Simulation summary

1. paraelectric barium monoaluminate, +3% uniaxial strain along [0001], other dimensions held: HSE calculated smallest valence-to-conduction band gap at the same k-point 5.683 eV, strain energy E_s 8.551 meV/atom, longitudinal stress in uniaxial tension (+) or compression (−) 6.321 GPa; vs expt.: unstrained BaAl2O4 (P63): band gap 5.8 eV (approximate)
2. spinel Sc2MgSe4 (Fd-3m): DSH calculated smallest valence-to-conduction band gap at the same k-point 2.563 eV; vs expt.: band gap 2.3 eV (powder, optical absorption)
3. CsRbLa2O4 (P-6m2), +3% biaxial strain in the (0001) plane, other dimensions held: DFT-LDA calculated smallest valence-to-conduction band gap at the same k-point 3.072 eV
4. InGaAl3N5 (R3m): r²SCAN calculated smallest valence-to-conduction band gap at the same k-point 1.496 eV
5. Cu2GaBS4 (I-4, No. 82), +1.5% uniaxial strain along [100]: TASK calculated smallest valence-to-conduction band gap at the same k-point 2.618 eV
6. SrNiBr6 (R-3m, No. 166): HSE (remark: doubtful: it relaxed to a cell whose proportions differ from the given one's by over 8%) calculated smallest valence-to-conduction band gap at the same k-point 1.029 eV, arithmetic mean of the Voigt and Reuss shear moduli 2.85 GPa, E_Hill 7.28 GPa, elastic stiffness constant C11 3.31 GPa, elastic stiffness constant C12 1.66 GPa, elastic stiffness constant C13 4.33 GPa
7. ordered Cd0.5Zn0.5Se0.25Te0.75 (Cm, No. 8), on the lattice of Mg2Zn2SeTe3: DD-r2SCANH calculated smallest valence-to-conduction band gap at the same k-point 1.818 eV
8. Ti2SnS2Se4 (P3m1, No. 156), on the lattice of Hf2SnS2Se4: HISS calculated smallest valence-to-conduction band gap at the same k-point 1.247 eV
9. YPSe4 (P-1, No. 2), at 0.5 GPa: HSE06+D3 calculated smallest valence-to-conduction band gap at the same k-point 2.200 eV
10. ordered CdS0.25Se0.5Te0.25 (P-4m2, No. 115): HSE calculated smallest valence-to-conduction band gap at the same k-point 1.337 eV
11. LiO2Cl (Cmcm), at 1 GPa: DD-r2SCANH calculated smallest valence-to-conduction band gap at the same k-point 7.571 eV
12. HfSe3 (hafnium triselenide) (P2_1/m, No. 11): r2SCAN+D3(BJ) calculated smallest valence-to-conduction band gap at the same k-point 0.831 eV
13. BGaAlP3 (P3m1, No. 156): r2SCAN+D3(BJ) calculated smallest valence-to-conduction band gap at the same k-point 1.282 eV
14. CsSnH (Ama2, No. 40): r2SCAN0 calculated smallest valence-to-conduction band gap at the same k-point 2.009 eV
15. PF3 (trifluorophosphine) (Ama2, No. 40), at 1.5 GPa: DD-RSH-CAM calculated smallest valence-to-conduction band gap at the same k-point 10.83 eV
16. Sr3Hf2PbO9 (P-3m1): TM calculated smallest valence-to-conduction band gap at the same k-point 3.498 eV
17. SbAsTeSe2 (Cm): r2SCAN+rVV10 calculated smallest valence-to-conduction band gap at the same k-point 0.512 eV
18. Li2HfBr6 (P-31m): r2SCAN+rVV10 calculated smallest valence-to-conduction band gap at the same k-point 3.684 eV
19. ordered Sc0.4In0.2Al0.4N (C2/m, No. 12): HISS calculated smallest valence-to-conduction band gap at the same k-point 3.852 eV
20. AgZn2InO4 (I-42m, No. 121), -3% uniaxial strain along [110]: HSE calculated smallest valence-to-conduction band gap at the same k-point 1.166 eV, strain energy E_s 3.444 meV/atom, longitudinal stress in uniaxial tension (+) or compression (−) -2.658 GPa
21. ZnMoO4 (I41/a), at 12 GPa: HSE calculated smallest valence-to-conduction band gap at the same k-point 3.158 eV; vs expt.: ZnMoO4 (wolframite, P2/c) at ambient pressure: band gap 3.22 eV
22. GaVO4 (gallium orthovanadate) (I-4, No. 82): HSE calculated smallest valence-to-conduction band gap at the same k-point 5.367 eV
23. ordered Cs1.5K0.5AuAs0.5P0.5 (Pm, No. 6), -1% biaxial strain in the (001) plane: r²SCAN calculated smallest valence-to-conduction band gap at the same k-point 1.115 eV
24. SnPbSeTe (Pmm2, No. 25): optB88-vdW calculated smallest valence-to-conduction band gap at the same k-point 0.529 eV